Calculated properties

Ga2AlB2As5 (#8)
functional: DFT (LDA)
remark: doubtful: it includes the strain energy of another functional's geometry
formation enthalpy: -0.1 eV atom⁻¹

AuCuHgSnS4 (#82)
functional: AM05
formation enthalpy: -0.2 eV atom⁻¹

InAlGa2Se6 (Cm)
functional: MS2
remark: doubtful: it includes the strain energy of another functional's geometry
formation enthalpy: -0.6 eV atom⁻¹

CsNaK2I4 (P2/m)
functional: DFT (LDA)
formation enthalpy: -1.7 eV atom⁻¹

Cu2CdTiS2Se2 (#5)
functional: DFT-r2SCAN
formation enthalpy: -0.8 eV atom⁻¹

Ni2CuAl (#123)
functional: LAK
formation enthalpy: -0.3 eV atom⁻¹
experiment: Ni2CuAl (alloy, Pm-3m): formation enthalpy -155.6 kJ/mol (high-temperature direct reaction calorimetry)

ordered MgZn0.25Cd0.75Al (#215)
functional: DFT-HSE06
formation enthalpy: 0.1 eV atom⁻¹

Ca3PbO5 (P-43m)
functional: BEEF-vdW
formation enthalpy: -2.2 eV atom⁻¹